First-principles data

When the (10-10) surface of cinnabar-type HgSe (space group P3121) (9.8 Å film) is calculated with GGA-PBEsol, the electron affinity χ is 4.63 eV.
When A-type Y<sub>2</sub>O<sub>3</sub> (11-20) (space group No. 164) (7.3 Å film) is calculated with GGA-PBE, the ionisation energy is 4.37 eV.
We ran GGA-PBE on the potassium sodium selenide KNaSe (space group No. 62) and found that its lattice parameter a is 8.140 angstrom, its cell parameter along the b axis is 4.828 angstrom and its cell parameter along the c axis is 8.797 angstrom. In the lab, it shows a = 8.063, b = 4.817, c = 8.651 Å (Guinier X-ray powder diffraction, on the paper's own axes).
When the (11-20) facet of cadmium selenide CdSe (space group No. 194) (8.1 Å film) is calculated with GGA-PBE, the E<sub>surf</sub> is 0.08 J m-2.